Simulation summary

With HSE, we obtain for CsCl-type InRh a volume of 16.3 Å³/atom. Experiment gives it a volume of 16.32 Å³/atom (diffraction). Calculations on V3Si2 in P4/mbm with r²SCAN yield a N(E) within ~0.2 eV of EF of 0.785 states/eV per atom. Calculations on GaPdBa in P-6m2 with GGA-PBEsol yield a (ρλ)_avg over directions of 14.56 10⁻¹⁶ Ω m², a resistivity–mean free path product in the basal plane of 13.73 10⁻¹⁶ Ω m², a c-axis resistivity–mean free path product of 16.58 10⁻¹⁶ Ω m², a VRH Poisson's ratio of 0.422, a polycrystalline longitudinal sound velocity of 3.070 km s⁻¹ and a transverse elastic wave velocity in the polycrystal of 1.127 km s⁻¹. Calculations on monoclinic NiP2 in C2/c with r²SCAN yield a shortest P–X distance (X in the first shell) of 2.193 angstrom and a distance from phosphorus to the furthest atom in its first coordination sphere of 2.222 angstrom. Calculations on Bi2SrO6 in P-31m with GGA-PBEsol (remark: without LO-TO splitting) yield a highest-frequency Γ mode without LO–TO splitting of 560 1/cm. With r2SCAN+SOC, we obtain for LaLiAuAg in R3m (on the lattice of LaPdAuAg) a calculated Eg of 0.00 eV. With HSE, we obtain for Ti4AsInN2 in P-6m2 (cell parameters taken from Ti4AuInN2) a calculated Eg of 0.00 eV. With HSE, we obtain for Cd2Zn4S3Se3 in P3m1 a volume of 23.3 Å³/atom. With HSEsol, we obtain for In2CuAgNi2 in P3m1 (-2% (11-20) biaxial strain) a volume of 14.4 Å³/atom. Calculations on AlGa2BAs4 in P3m1 with r²SCAN yield a wavenumber of the lowest-lying optical phonon at the Brillouin zone centre (negative if imaginary) of 55.58 1/cm, an orientation-averaged phonon thermal conductivity at 300 K of 19.70 W m-1 K-1, a phonon thermal conductivity κph in the plane normal to c at 300 K of 21.54 W m-1 K-1, a κL,c(300 K) of 16.03 W m-1 K-1 and an isotropic average of the lattice thermal conductivity tensor at 300 K in the absence of isotopic disorder of 19.99 W m-1 K-1. With PET-MAD-S 1.6 (machine-learned potential), we obtain for 2H-SiC in P63mc (-0.5% uniaxial strain along [11-20]) a ΔE vs. the undeformed cell of 0.374 meV/atom and a uniaxial normal stress (compression negative) of -2.258 GPa. Calculations on Cu4ZrMg in F-43m with EAM (force field) yield a bulk modulus B0 of 109 GPa. Calculations on alpha-Sn in Fd-3m ((001) biaxial strain, ε∥ = +4.5%, ε⊥ = 0) with PET-MAD-S 1.6 (machine-learned potential) yield a ΔE vs. the undeformed cell of 34.16 meV/atom and a mean in-plane normal stress in the tension-positive convention of 3.158 GPa. Calculations on CrMgSr2O6 in I4/m with PET-OMAD-S (machine-learned potential) (remark: without LO-TO splitting) yield a highest-frequency Γ mode without LO–TO splitting of 783 1/cm. Calculations on La2Rh2Sb in Immm with r²SCAN yield a λep of 0.616 and an electron mean free path at 300 K of 3.457 nm. With HSE06+BSE, we obtain for ZnSr3O4 in I-42m an index of refraction at 589 nm (excitons included) of 2.020. Calculations on Na2KSb in Fm-3m with PET-MAD-S 1.6 (machine-learned potential) yield an orientation-averaged phonon thermal conductivity at 300 K of 1.464 W m-1 K-1 and an isotropic average of the lattice thermal conductivity tensor at 300 K in the absence of isotopic disorder of 1.466 W m-1 K-1. Calculations on BiCdS2I in C2/m with GGA-PBEsol yield a calculated lowest direct bandgap of 1.665 eV. Calculations on CsAuCdSe2 in Cmme with HSE yield a calculated lowest direct bandgap of 3.125 eV. With DFT-LDA, we obtain for PtHfS4 in P-3m1 a calculated lowest direct bandgap of 1.020 eV. With r²SCAN, we obtain for AlIn3Sb2As2 in C2 (at a pressure of 2 GPa) (remark: without LO-TO splitting) a highest-frequency Γ mode without LO–TO splitting of 350 1/cm. With SevenNet-0 (machine-learned potential), we obtain for TiNi2 in Cmcm (-1% uniaxial strain along [010]) a volume of 12.2 Å³/atom. Calculations on WZnO4 in P2/c with PET-OMAD-S (machine-learned potential) (remark: without LO-TO splitting) yield a highest-frequency Γ mode without LO–TO splitting of 875 1/cm. As measured, WZnO4 (P2/c) has a highest zone-centre phonon of 906 cm⁻¹ (Raman spectroscopy). Calculations on Sr2GeO4 in P2_1/m with r²SCAN (remark: without LO-TO splitting) yield a highest-frequency Γ mode without LO–TO splitting of 748 1/cm.